DFT results

DFT-PBEsol predicts that defect chalcopyrite cadmium gallium selenide has a volume of 25.2 Å³/atom. Experimentally, it has a volume of 25.28 Å³/atom (diffraction).

DFT-PBEsol gives Fe2O14P4Sr (P-1, No. 2) (+1.5% biaxial strain in the (001) plane) (remark: not the ground state) a hole mass (harmonic mean over directions) of 1.595 m_e, a largest spin moment on one atom of 4.072 μB, an energy relative to the unstrained cell of 2.160 meV/atom and a mean in-plane stress, positive in tension of 2.174 GPa.

GFN1-xTB (tight binding) predicts that NbS2Se2W (P-6m2, No. 187) (+3% biaxial strain in the (0001) plane) has a volume of 18.2 Å³/atom.

DFT-r2SCAN gives BaSrZrTiO6 (Pmm2) (+3% biaxial strain in the (001) plane) a volume of 14.2 Å³/atom.